We ran PBEsol on FeNi [Fd-3m, no. 227] and found that its maximum on-site magnetic moment is 2.47 μB, its magnetisation μ0M is 1.73 T, its Fermi-level spin polarization magnitude is 69 % and its E(lowest non-FM order) − E(FM) is 17 meV per magnetic atom. Experiment gives FeNi (alloy, Fm-3m) an ordered moment of 2.6 μB (for Fe, neutron diffuse scattering). Experiment gives FeNi (Fm-3m) a saturation magnetisation of 1.6 T (nominal composition, typical value).